With DFT-PBEsol, we obtain for Sr2SnZr3O9 (P4/mmm, tetragonal) an atomic volume of 14.1 A^3/atom.
With DFT-r2SCAN, we obtain for Cr3Ir13 (Amm2, orthorhombic) a mean nearest-neighbour (NN) spacing of 2.661 Å, a unit-cell parameter a of 7.663 Å, a unit-cell edge length b of 7.615 Å, a c-axis length of 7.652 Å and a Cr-site bond length averaged over the 12 nearest neighbours of 2.699 Å.
With HSE06+D3(BJ), we obtain for NbW3S3Se5 (P3m1, trigonal) (at 1 GPa) a calculated band gap of 0.00 eV.
Calculations on Pb2Hf2ZrO8 (C2/m, monoclinic) (at 15 GPa) with DFT-PBEsol yield a calculated smallest direct gap of 3.059 eV.
With sX-LDA, we obtain for BaMgAg (P4/nmm, tetragonal) a calculated band gap of 0.00 eV.
Calculations on Pb3Ti2SnO9 (Cm, monoclinic) (-3% uniaxial strain along [001]) with DFT-r2SCAN yield an atomic volume of 12.8 A^3/atom.
Calculations on Ti4PbN2 (Cmcm, orthorhombic) with DFT-r2SCAN yield an electronic density of states near the Fermi level (within about 0.4 eV) of 0.514 states/eV per atom.
With HSE06+D3(BJ), we obtain for P (Pa-3, cubic) (at 1.5 GPa) an atomic volume of 13.2 A^3/atom. Measurements on P (Cmce) at ambient pressure find a volume of 19.03 Å³/atom (293 K, diffraction).
With DFT (LDA), we obtain for AuAlSe2 (R3m) an electronic density of states near the Fermi level (within about 0.2 eV) of 0.165 states/eV per atom and a mean Fermi speed of 3.263 10⁵ m/s.
Calculations on SrMgO4 (C2, monoclinic) with DFT-HSE06 yield an atomic volume of 12.3 A^3/atom.
With rVV10, we obtain for C6H10O3 (P3_2, trigonal) (at 4 GPa) a lowest Γ-point phonon frequency excluding acoustic modes (imaginary reported as negative) of 47.26 cm-1.
With r2SCAN+D3(BJ), we obtain for Sb4Te3 (R-3m, rhombohedral) (+2.4% uniaxial strain along [0001], other dimensions held) a mean nearest-neighbour (NN) spacing of 3.004 Å, a shortest Sb nearest-neighbour distance of 2.916 Å and a maximum first-shell bond length around antimony of 3.179 Å.
Calculations on CSi4 (Imm2, orthorhombic) (+1.5% biaxial strain in the (001) plane) with MEAM (force field) yield an atomic volume of 16.4 A^3/atom.
Calculations on Cd3WN4 (I-42m, tetragonal) with DFT-r2SCAN yield a calculated band gap of 1.28 eV.
Calculations on Ca2AsI (P3m1, trigonal) (+3.38% shear strain between [0001] and [1-100]) with DFT (LDA) (remark: doubtful) yield a harmonic average of the effective mass of holes over crystal directions of 0.981 m_e.
Calculations on C5H7N11O6 (P-1, triclinic) with HSE06+D3(BJ) yield a calculated band gap of 3.11 eV.
Calculations on Mn3Fe7Co2Pd2 (P4mm, tetragonal) with SevenNet-l3i5 (machine-learned potential) yield an atomic volume of 11.8 A^3/atom.
Calculations on ordered Pb2MgSe2.5Te0.5 (P-3m1, trigonal) (+2.4% biaxial strain in the (11-20) plane) with DFT-HSE06 yield a me* of 0.27 m_e.
With RPA@r2SCAN, we obtain for Hf2C (P-3m1, trigonal) a formation enthalpy of -0.68 eV/atom.
Calculations on LaGdGeN2O2 (P3m1) with DFT-PBEsol yield a magnetic moment per atom of 1.00 μB per atom.
Calculations on Hf2CrSi6 (C222, orthorhombic) with DFT-r2SCAN yield an electronic density of states near the Fermi level (within about 0.2 eV) of 0.297 states/eV per atom.
With MACE-MPA-0 (machine-learned potential), we obtain for SrV10O15 (Cmce, orthorhombic) (+3% uniaxial strain along [010]) a lowest Γ-point phonon frequency excluding acoustic modes (imaginary reported as negative) of -200.9 cm-1.
With PET-OMat-S (machine-learned potential), we obtain for Ga7P4Sb3 (R3m, rhombohedral) a VRH shear modulus G of 34.18 GPa, a Young's modulus (Voigt–Reuss–Hill average) of 85.38 GPa, an elastic stiffness c11 of 104.8 GPa, an elastic stiffness c12 of 31.87 GPa, an elastic stiffness c13 of 29.70 GPa and an elastic stiffness c33 of 118.3 GPa.
With r2SCAN+rVV10, we obtain for GeGa4Se7 (P-3m1, trigonal) a density ρ of 5.738 g/cm3, a mean nearest-neighbour (NN) spacing of 2.562 Å, a unit-cell parameter a of 3.740 Å, a c-axis length of 21.60 Å and a Ga-site bond length averaged over the 6 nearest neighbours of 2.643 Å.